WC predicts that CuInSe2 (P-4m2) (remark: without LO-TO splitting) has a maximum zone-center phonon frequency (no LO-TO splitting) of 208 cm^-1. Measurements on CuInSe2 (I-42d) find a highest zone-centre phonon of 212 cm⁻¹ (unpolarised far-infrared reflectivity).
GFN1-xTB (tight binding) gives ordered Si0.5Ge0.5 (#40) (+4.5% shear strain between [001] and [010]) (remark: without LO-TO splitting) a maximum zone-center phonon frequency (no LO-TO splitting) of 429 cm^-1. Measurements on Si0.5Ge0.5 (diamond-type random alloy, Fd-3m) find a highest zone-centre phonon of 490 cm⁻¹ (film, 300 K, Raman scattering).
PET-OMAD-S (machine-learned potential) gives Si4Ti2VW (#47) (remark: without LO-TO splitting) a maximum zone-center phonon frequency (no LO-TO splitting) of 413 cm^-1.
GFN1-xTB (tight binding) gives Ga8P5As3 (Pm) (remark: without LO-TO splitting) a maximum zone-center phonon frequency (no LO-TO splitting) of 326 cm^-1.
DFT-LDA gives ordered Ba0.5Sr0.5Si2 (#10) (remark: without LO-TO splitting) a maximum zone-center phonon frequency (no LO-TO splitting) of 421 cm^-1.
GGA-PBEsol gives wurtzite MgO (-2.4% uniaxial strain along [1-100], other dimensions held) (remark: without LO-TO splitting) a maximum zone-center phonon frequency (no LO-TO splitting) of 553 cm^-1. When unstrained MgO (rocksalt, Fm-3m) is measured, the highest zone-centre phonon is 396 cm⁻¹ (single crystal, 300 K, infrared spectroscopic ellipsometry).
PET-OMat-S (machine-learned potential) gives Co3Ni2Si10 (C2/m) (remark: without LO-TO splitting) a maximum zone-center phonon frequency (no LO-TO splitting) of 386 cm^-1.
bond-order (force field) predicts that ordered CdSe0.5Te0.5 (#160) (+1.2% biaxial strain in the (0001) plane) (remark: without LO-TO splitting) has a maximum zone-center phonon frequency (no LO-TO splitting) of 212 cm^-1.
DFT-LDA gives B2 PdZr (#221) (remark: without LO-TO splitting) a maximum zone-center phonon frequency (no LO-TO splitting) of 155 cm^-1.
GGA-PBE gives an isolated sheet of Cl2Mn (remark: without LO-TO splitting) a maximum zone-center phonon frequency (no LO-TO splitting) of 270 cm^-1.
PET-OMAD-S (machine-learned potential) predicts that CGe (#166) (on the lattice of SiC) (remark: without LO-TO splitting) has a maximum zone-center phonon frequency (no LO-TO splitting) of 1089 cm^-1.
PET-OMat-S (machine-learned potential) gives ordered MnS0.5Se0.5 (#156) (remark: not the ground state; without LO-TO splitting) a maximum zone-center phonon frequency (no LO-TO splitting) of 267 cm^-1.